## RbIn4Br5 (space group P4/mmm)
DFT-r2SCAN results
net spin moment: 0.00 μB per atom

## Sr₃GeN (space group No. 221)
DFT-r2SCAN results
net spin moment: 0.10 μB per atom

## CaCs₂F₄ (space group No. 139)
DFT-r2SCAN results
volume: 21.4 Å³ per atom

## NbNaO₂F₂ (space group No. 7)
DFT-r2SCAN results
density: 3.88 g/cm^3
ΔE vs. competing phases: 38 meV atom⁻¹
E_coh per atom: 5.55 eV/atom

## AcYSe₂ (space group No. 160)
DFT-r2SCAN results
volume: 28.1 Å³ per atom

## Ag2HF3 (space group P-1)
the Wannier-Mott model (on r2SCAN's masses and permittivity) results
a_exc (Wannier-Mott): 2.7 Å
Wannier-Mott exciton binding energy: 0.823 eV

## CHPO (space group Pmn21)
DFT-r2SCAN results
density: 2.70 g/cm^3
ΔE vs. competing phases: 142 meV atom⁻¹
E_coh per atom: 4.73 eV/atom

## TaSF₃ (space group No. 71)
DFT-r2SCAN results
high-frequency dielectric constant ε∞: 8.43

## Li₄O₂F₃ (space group No. 12)
DFT-r2SCAN results
formation energy from the elements: -2.39 eV/atom

## SnClF (space group P4/nmm)
DFT-PBEsol results
density: 5.04 g/cm^3

## Ir₂CsAs₂ (space group No. 139)
r2SCAN+rVV10, from the optical spectrum results
free-carrier plasma energy: 3.36 eV

## ZrNa₂I₆ (space group No. 162)
DFT-r2SCAN results
calculated smallest direct band-gap energy Eg,dir: 2.07 eV

## NiSeI (space group No. 59)
r2SCAN+rVV10 results
spectral width of the transparent region above the lowest plasmon frequency: 0.00 eV
spectral bandwidth of optical hyperbolicity: 0.42 eV
C*ab: 8
L* colour parameter: 74
a*: 2
b* color value (+ yellow, − blue): 8

## RhBiO₃ (space group No. 62)
r2SCAN, of the electrons alone, at long wavelengths results
refractive index: 3.464
linear birefringence: 0.281

## 3R-CuLaO₂
DFT-r2SCAN results
density: 5.33 g/cm^3
ΔE vs. competing phases: 18 meV atom⁻¹

## K₂N₃I (space group No. 127)
DFT-r2SCAN results
density: 2.88 g/cm^3
ΔE vs. competing phases: 8 meV atom⁻¹
E_coh per atom: 3.58 eV/atom

## Nb2CAs MAX phase (space group P63/mmc)
r2SCAN+rVV10 results
max. plasma freq.: 5.82 eV
plasma frequency ratio (largest/intermediate): 1.2

## silver niobate (AgNbO₃) (space group No. 221)
DFT-HSE06 results
calculated smallest direct band-gap energy Eg,dir: 3.01 eV
measured: AgNbO3 (Pbcm): band gap 2.8 eV (polycrystal, UV-vis absorption)

## PdAsP (space group C2)
r2SCAN+rVV10 results
density: 6.50 g/cm^3
ΔE vs. competing phases: 29 meV atom⁻¹
E_coh per atom: 4.08 eV/atom

## Be₄YCaSi₄ (space group No. 123)
DFT-r2SCAN results
frequency of the lowest Γ-point optical mode: -56 cm^-1
maximum zone-center phonon frequency without the nonanalytic correction: 512 cm^-1

## PdBa₂Ge₃ (space group No. 191)
DFT-r2SCAN results
formation energy from the elements: -0.74 eV/atom

## CaMg2Si2 (space group P4/mmm)
DFT-r2SCAN results
net spin moment: 0.00 μB per atom

## Sc(CN2)F (space group P4/mbm)
DFT-HSE06 results
remark: without LO-TO splitting
maximum zone-center phonon frequency (no LO-TO splitting): 2093 cm^-1

## HgLiB₃O₆ (space group No. 12)
DFT-HSE06 results
net spin moment: 0.00 μB per atom

## TlNi2S2 (space group I4/mmm)
DFT-r2SCAN results
density: 6.99 g/cm^3
ΔE vs. competing phases: 58 meV atom⁻¹
E_coh per atom: 3.85 eV/atom
DOS at the Fermi level: 0.75 per eV per atom

## Ag₂BrCl (space group No. 123)
DFT-r2SCAN results
high-frequency dielectric constant ε∞: 4.86
wavenumber of the softest optical phonon: 29 cm^-1
highest zone-centre phonon wavenumber with the longitudinal-optical (LO) correction: 170 cm^-1
ν(Ag) for oscillation in unison with its own images: 66 cm^-1

## ScYCF₂ (space group No. 156)
r2SCAN+rVV10 results
calculated VBM–CBM gap: 1.39 eV

## Re₂WTi (space group No. 225)
DFT-r2SCAN results
spectral bandwidth of optical hyperbolicity: 0.00 eV
C*ab: 4
L* colour parameter: 79
a*: 3
b* color value (+ yellow, − blue): 2
lowest principal plasma energy: 3.93 eV

## SnPd₂Mg₂ (space group No. 166)
DFT-r2SCAN results
lowest plasma frequency ωp along any direction: 5.66 eV
intraband plasma frequency maximised over crystal directions: 7.25 eV
root-mean-square band velocity at EF: 9.80 10⁵ m/s
ρ0λ: 10.8 10⁻¹⁶ Ω m²
ρ0λ along the optimal transport axis: 9.8 10⁻¹⁶ Ω m²
highest ρλ among the transport axes: 13.7 10⁻¹⁶ Ω m²

## half-Heusler IrTiAs (space group No. 216)
r2SCAN+rVV10 results
volume: 17.0 Å³ per atom

## Au₃K₃Sb₂ (space group No. 166)
r2SCAN+rVV10 with independent particles and r2SCAN+rVV10's gap, at long wavelengths results
static birefringence Δn (IPA): 0.046
independent-particle refractive index in the long-wavelength limit: 3.38

## BiThTe (space group I4/mmm)
r2SCAN+rVV10 results
density: 10.16 g/cm^3
E_coh per atom: 4.86 eV/atom
DOS at the Fermi level: 0.528 per eV per atom